DFT results

formula	symmetry	case	method	remark	result	experiment
B7AlN4P4	P3m1	-	DFT-PBEsol	without LO-TO splitting	highest optical phonon frequency at Γ 1121 cm⁻¹	-
CdO	Fm-3m	-0.8% uniaxial strain along [001]	PET-OMat-S (machine-learned potential)	-	mean atomic volume 13.7 Å³ per atom	unstrained CdO (Fm-3m): volume = 12.94 Å³/atom (diffraction)
hexagonal V3InC2	P63/mmc, hexagonal	-	r2SCAN+rVV10	-	N(E) within ~0.4 eV of EF 0.594 states/eV per atom	-
hexagonal TaNiAl	P-6m2, hexagonal	in the unit cell of TaNiGa	DFT-PBEsol	-	net magnetization 0.00 μ_B/atom	-
tetragonal NiAu2Zn	P4mm, tetragonal	-	DFT-PBEsol	-	mean atomic volume 14.3 Å³ per atom	-
rhombohedral Ca4N2ClI	R-3m, rhombohedral	(11-20)-plane biaxial strain: +2.4%	SevenNet-l3i5 (machine-learned potential)	-	lowest zone-center optical phonon frequency (negative if imaginary) 46.59 cm⁻¹	-
triclinic CaBO3	P1, triclinic	-	DFT (r2SCAN)	-	mass density 2.760 g/cm3; average nearest-neighbor distance 1.563 Å; a 3.528 Å; b-axis length 4.956 Å; lattice parameter c 7.281 Å; first-shell ⟨d⟩ at the Ca site 2.445 Å	-
rhombohedral Al5P2As3	R3m, rhombohedral	-	HLE16	-	mh* (harmonic average over directions) 0.358 m₀	-
rhombohedral AlGeS2	R-3m, rhombohedral	in the unit cell of AlSnS2	hybrid DFT (HSE06)	-	avg. Fermi velocity vF 6.481 10⁵ m/s	-
W2CuAl5	P4/mmm	-	WC	-	N(E) within ~0.2 eV of EF 0.122 states/eV per atom	-
tetragonal Li2CdSnS4	I-42m, tetragonal	-	PBEsol+D3(BJ)	-	mean atomic volume 21.5 Å³ per atom	Li2CdSnS4 (Pmn21): volume = 22.48 Å³/atom (296 K, diffraction)
tetragonal K2Mg2AsBi	P4mm, tetragonal	-	PET-OMat-S (machine-learned potential)	-	lattice thermal conductivity at 300 K, averaged over x, y and z 1.484 W/(m K); κL perpendicular to c at 300 K 1.898 W/(m K); κph ∥ c at 300 K 0.655 W/(m K); κl,avg (300 K, no isotope scattering) 1.493 W/(m K)	-